{"formula": "hexagonal Al₄SiC₄", "sg": "P6₃mc, No. 186", "case": "(0001) biaxial strain, ε = +1.5%", "xc": "DD-PBE0", "theoretical lowest direct bandgap [eV]": 2.632, "expt.": "unstrained Al4SiC4 (hexagonal wurtzite-type Al4SiC4, P63mc): smallest direct gap = 3.2 eV (phase modulated spectroscopic ellipsometry)"}
{"formula": "trigonal potassium calcium bismuth iodide KCaBiI₆", "sg": "P312, No. 149", "case": "(0001) biaxial strain, ε = -0.8%", "xc": "PBEsol+D3", "theoretical lowest direct bandgap [eV]": 2.856}
{"formula": "Rb3Al2GaBi3H3", "sg": "R3", "case": "+3% uniaxial strain along [1-100], other dimensions held", "xc": "GW (G0W0 from r2SCAN)", "theoretical lowest direct bandgap [eV]": 0.787}
{"formula": "trigonal CdAs₂O₆", "sg": "P3̄1m, No. 162", "xc": "SCAN0", "theoretical lowest direct bandgap [eV]": 5.643}
{"formula": "monoclinic silver zinc indium selenide AgZnInSe₃", "sg": "Cm, No. 8", "xc": "hybrid DFT (HSE06)", "theoretical lowest direct bandgap [eV]": 0.963}
{"formula": "trigonal CsCaSbBr₆", "sg": "P312, No. 149", "xc": "hybrid DFT (HSE06)", "theoretical lowest direct bandgap [eV]": 3.887}
{"formula": "rhombohedral Mg₆BeSe₃Te₄", "sg": "R3m, No. 160", "xc": "hybrid DFT (HSE06)", "theoretical lowest direct bandgap [eV]": 2.678}
{"formula": "monoclinic barium bismuth niobium oxide Ba₂BiNbO₆", "sg": "C2/m, No. 12", "case": "-0.8% strain applied along the [001] axis", "xc": "GW (G0W0 from r2SCAN)", "theoretical lowest direct bandgap [eV]": 3.048, "expt.": "Ba2BiNbO6 (double perovskite, R-3): smallest direct gap = 3.24 eV (film, UV-vis transmission and reflection)"}
{"formula": "SbI3Br2Cl6", "sg": "P-1", "case": "at 6 GPa", "xc": "DFT (LDA)", "theoretical lowest direct bandgap [eV]": 0.694}
{"formula": "trigonal Mg₂Cd₄SeTe₅", "sg": "P3m1, No. 156", "xc": "r2SCAN-L", "theoretical lowest direct bandgap [eV]": 0.991}
{"formula": "trigonal indium lead sulfide InPbS₃", "sg": "P3̄1m, No. 162", "xc": "HSE06+D3(BJ)", "theoretical lowest direct bandgap [eV]": 0.921}
{"formula": "monoclinic strontium magnesium sulfide Sr₅MgS₆", "sg": "C2/m, No. 12", "case": "-2.4% strain applied along the [010] axis", "xc": "hybrid DFT (HSE06)", "theoretical lowest direct bandgap [eV]": 3.999, "total energy per atom referenced to zero strain [meV atom⁻¹]": 3.787, "σ (uniaxial, tension positive) [GPa]": -1.967}